First-principles data

PdTe2 (P-3m1) (+3% biaxial strain in the (10-10) plane, other dimensions held) was studied in r²SCAN, where its DOS within ~0.2 eV of E_F equals 0.457 states/eV per atom, its mean magnitude of the group velocity on the Fermi surface equals 5.822 10⁵ m/s, its energy relative to the unstrained structure equals 13.85 meV atom⁻¹ and its average in-plane stress (tensile positive) equals 2.756 GPa.
VWMoSe6 (P3m1) was studied in r²SCAN (remark: doubtful: it includes the strain energy of another functional's geometry), where its ΔH_f equals -0.7 eV per atom.
Within r²SCAN, ScZrP2 (Imma) is found to have a theoretical band gap of 0.0 eV.
Al3As6Ga4InSb2 (Cm, #8) was studied in HSE06, where its theoretical lowest direct bandgap equals 0.959 eV.
S3Se3Sn2Zr (Cm, #8) was studied in r²SCAN+D3(BJ), where its directional harmonic mean hole mass ⟨1/m_h*⟩⁻¹ equals 0.368 m0.
Within r²SCAN+rVV10, MnSe4Si (C2/m, #12) (at the lattice parameters of TiMnSe4) is found to have a compression modulus of 34 GPa.
Na3AuTe2 (I4132) (+2.4% uniaxial strain along [111]) was studied in r²SCAN, where its energy relative to the unstrained structure equals 1.024 meV atom⁻¹ and its uniaxial normal stress (compression negative) equals 0.569 GPa.
La2Pt3ZnSb4 (P-4m2) was studied in r²SCAN, where its ΔH_f equals -0.9 eV per atom.
In8P3Sb5 (C222, #21) was studied in SevenNet-l3i5 (machine-learned potential), where its average volume per atom equals 26 Å³/atom.
Within LDA, ClSV (C2/m, #12) (uniaxial strain ε = -1.6% along [010]) (remark: doubtful: the average over energy may be far from the value at the Fermi level itself, and can even change the other way) is found to have a DOS within ~0.2 eV of E_F of 0.689 states/eV per atom.
Within MACE-MPA-0 (machine-learned potential), antiperovskite AlNTi3 (uniaxial strain ε = +1.2% along [001]) is found to have an average volume per atom of 14 Å³/atom.
GdMnRuGe2 (I-4m2) was studied in PET-OMat-S (machine-learned potential), where its ΔH_f equals -0.6 eV per atom.
Within LAK, N3NbTi2 (Immm, #71) (-3% (010) biaxial strain, out-of-plane dimension fixed) is found to have a DOS within ~0.2 eV of E_F of 0.391 states/eV per atom.
Within LDA, barium stannate (R-3, #148) is found to have an average volume per atom of 16 Å³/atom. Measurements on BaSnO3 (Pm-3m) find a volume of 13.87 Å³/atom (diffraction).
Within SevenNet-0 (machine-learned potential), Hf3OPb (Cmcm, #63) is found to have a lowest optical phonon frequency at Γ (imaginary shown as negative) of 49.23 cm-1.
Within PET-OMAD-S (machine-learned potential), Mg5RhCu (P4/mmm) is found to have an average volume per atom of 19 Å³/atom.